First-principles data

YbLa$_{2}$O$_{4}$I (P4/mmm, tetragonal), +1% biaxial strain in the (001) plane by HSE → lattice constant a 4.048 Å, lattice constant c 9.640 Å, density 6.745 g/cm³, mean distance to the nearest neighbour 2.479 Å, shortest distance from I to its first shell of neighbours 3.779 Å, longest distance from I to its first shell of neighbours 4.048 Å
Cd$_{4}$Pd$_{2}$GaAl (P$\bar{6}$m2, hexagonal), +1.2% biaxial strain in the (0001) plane by r²SCAN → lattice constant a 4.454 Å, lattice constant c 8.731 Å, density 8.406 g/cm³, mean distance to the nearest neighbour 2.719 Å, shortest distance from Pd to its first shell of neighbours 2.571 Å, longest distance from Pd to its first shell of neighbours 2.982 Å
In$_{5}$AsAlP$_{7}$ (R3m, rhombohedral), -2% biaxial strain in the (0001) plane by r²SCAN → lattice constant a 4.108 Å, lattice constant c 68.38 Å, density 4.450 g/cm³, mean distance to the nearest neighbour 2.463 Å, shortest distance from As to its first shell of neighbours 2.326 Å, longest distance from As to its first shell of neighbours 2.382 Å
NbTa$_{2}$Fe$_{3}$ (P4/mmm, tetragonal) by r²SCAN → lattice constant a 3.068 Å, lattice constant c 9.199 Å, density 11.93 g/cm³, mean distance to the nearest neighbour 2.650 Å
C5H10N2O7P2 (P-1), at 6 GPa by HSE06+D3 → lattice constant a 7.838 Å, lattice constant b 7.830 Å, lattice constant c 8.119 Å, density 2.262 g/cm³, mean distance to the nearest neighbour 1.151 Å, shortest distance from C to its first shell of neighbours 1.072 Å; vs expt.: C5H10N2O7P2 (P-1): a = 8.422, b = 8.604, c = 8.182 Å (298 K, powder X-ray diffraction, on the paper's own axes)
cubic double perovskite Ba$_{2}$YNbO$_{6}$, -0.5% uniaxial strain along [111] by GGA-PBEsol → lattice constant a 8.401 Å, density 6.190 g/cm³, mean distance to the nearest neighbour 2.203 Å, shortest distance from O to its first shell of neighbours 1.986 Å, longest distance from O to its first shell of neighbours 2.214 Å, mean transverse strain 0.154 %; vs expt.: unstrained Ba2YNbO6 (Fm-3m): a = 8.441 Å (X-ray powder diffraction); unstrained Ba2YNbO6 (Fm-3m): density 6.11 g/cm³
BaLa$_{2}$MnS$_{5}$ (I4/mcm, tetragonal), no spin by r²SCAN → lattice constant a 7.926 Å, lattice constant c 13.50 Å, density 4.937 g/cm³, mean distance to the nearest neighbour 2.552 Å; vs expt.: BaLa2MnS5 (I4/mcm): a = 7.997, c = 13.854 Å (diffraction)
BaHfAsPO$_{8}$ (Cm, monoclinic), +2.4% biaxial strain in the (100) plane by HSE → lattice constant a 8.499 Å, lattice constant b 5.560 Å, lattice constant c 8.123 Å, density 4.758 g/cm³, mean distance to the nearest neighbour 1.733 Å, shortest distance from P to its first shell of neighbours 1.509 Å
La2SiO5 (C2/c), -1.5% biaxial strain in the (001) plane by r²SCAN → lattice constant a 11.26 Å, lattice constant b 11.68 Å, lattice constant c 11.76 Å, density 5.031 g/cm³, mean distance to the nearest neighbour 1.901 Å, shortest distance from Si to its first shell of neighbours 1.621 Å
MnNiCd$_{6}$ (I4/mmm, tetragonal), at 12 GPa by GGA-PBEsol → lattice constant a 5.707 Å, lattice constant c 7.875 Å, density 10.21 g/cm³, mean distance to the nearest neighbour 2.819 Å, mean distance from the Cd site to its 12 nearest neighbours 2.830 Å
SiO$_{2}$ (P6$_{3}$22, hexagonal) by HSE → lattice constant a 5.091 Å, lattice constant c 8.552 Å, density 2.079 g/cm³, mean distance to the nearest neighbour 1.604 Å, shortest distance from O to its first shell of neighbours 1.601 Å, longest distance from O to its first shell of neighbours 1.608 Å; vs expt.: a = 5.01 Å (β-tridymite (intermediate)); SiO2 (amorphous, fused quartz): density 2200 kg/m³, or 2.2 g/cm³ (298 K)
TaVIr$_{10}$ (Imm2, orthorhombic), +2.4% biaxial strain in the (001) plane by r²SCAN → lattice constant a 8.466 Å, lattice constant b 8.972 Å, lattice constant c 4.691 Å, density 20.08 g/cm³, mean distance to the nearest neighbour 2.712 Å, shortest distance from Ta to its first shell of neighbours 2.742 Å
SrMoO3 (Imma) by r²SCAN → lattice constant a 5.615 Å, lattice constant b 7.940 Å, lattice constant c 5.617 Å, density 6.141 g/cm³, mean distance to the nearest neighbour 2.139 Å; vs expt.: SrMoO3 (perovskite, Pm-3m): density 6.12 g/cm³ (from unit-cell volume)
Sn4GeSi3 (P3m1), at 2 GPa by r²SCAN → lattice constant a 4.158 Å, lattice constant c 14.15 Å, density 4.951 g/cm³, mean distance to the nearest neighbour 2.537 Å, shortest distance from Sn to its first shell of neighbours 2.569 Å, longest distance from Sn to its first shell of neighbours 2.708 Å
Ag$_{7}$Pb$_{3}$ (C2/m, monoclinic), at 2.5 GPa by r²SCAN → lattice constant a 15.65 Å, lattice constant b 4.279 Å, lattice constant c 6.168 Å, density 11.35 g/cm³, mean distance to the nearest neighbour 2.967 Å, shortest distance from Ag to its first shell of neighbours 2.954 Å
Cr$_{2}$B (Fddd, orthorhombic), +1.2% biaxial strain in the (001) plane by r²SCAN → lattice constant a 4.240 Å, lattice constant b 7.381 Å, lattice constant c 14.41 Å, density 6.762 g/cm³, mean distance to the nearest neighbour 2.170 Å, shortest distance from B to its first shell of neighbours 2.128 Å; vs expt.: Cr2B (Fddd): a = 4.261, b = 7.402, c = 14.704 Å (powder, X-ray diffraction, on the paper's own axes); unstrained Cr2B (orthorhombic, Fddd): density 6.58 g/cm³
CaCdNb$_{4}$O$_{12}$ (C2/m, monoclinic) by HSE → lattice constant a 11.12 Å, lattice constant b 9.105 Å, lattice constant c 5.250 Å, density 5.070 g/cm³, mean distance to the nearest neighbour 2.011 Å, β of the conventional cell 118.1 °
C$_{4}$H$_{8}$N$_{2}$O$_{4}$ (C2/m, monoclinic), at 2 GPa by HSE06+D3 → lattice constant a 8.090 Å, lattice constant b 10.32 Å, density 1.592 g/cm³, mean distance to the nearest neighbour 1.123 Å, shortest distance from N to its first shell of neighbours 1.028 Å, longest distance from N to its first shell of neighbours 1.031 Å; vs expt.: C4H8N2O4 (C2/m): a = 8.205, b = 10.506, c = 4.146 Å (X-ray diffraction, on the paper's own axes)
VNbWRu$_{3}$ (P4mm, tetragonal) by r²SCAN → lattice constant a 2.918 Å, lattice constant c 10.38 Å, density 11.86 g/cm³, mean distance to the nearest neighbour 2.619 Å
Ti2Fe2In (P4/mbm) by GGA-PBEsol → lattice constant a 6.924 Å, lattice constant c 3.052 Å, density 7.314 g/cm³, mean distance to the nearest neighbour 2.464 Å
RuAgF$_{6}$ (P$\bar{3}$1c, trigonal) by HSE → lattice constant a 5.586 Å, lattice constant c 10.37 Å, density 3.825 g/cm³, mean distance to the nearest neighbour 1.936 Å, shortest distance from F to its first shell of neighbours 1.857 Å, longest distance from F to its first shell of neighbours 1.857 Å
In3AsSb2 (Cm), -0.8% uniaxial strain along [010] by GGA-PBEsol → lattice constant a 6.576 Å, lattice constant b 5.654 Å, lattice constant c 8.421 Å, density 7.269 g/cm³, mean distance to the nearest neighbour 2.889 Å, shortest distance from In to its first shell of neighbours 2.809 Å
Zn2Ni12CuAg (Cmmm), -1.5% biaxial strain in the (001) plane by GGA-PBEsol → lattice constant a 6.890 Å, lattice constant b 9.952 Å, lattice constant c 5.098 Å, density 9.562 g/cm³, mean distance to the nearest neighbour 2.416 Å, shortest distance from Ni to its first shell of neighbours 2.384 Å
In$_{2}$BSbAs$_{2}$ (Imm2, orthorhombic), +0.5% uniaxial strain along [100] by r²SCAN → lattice constant a 4.059 Å, lattice constant b 4.070 Å, lattice constant c 18.19 Å, density 5.661 g/cm³, mean distance to the nearest neighbour 2.463 Å, shortest distance from As to its first shell of neighbours 2.308 Å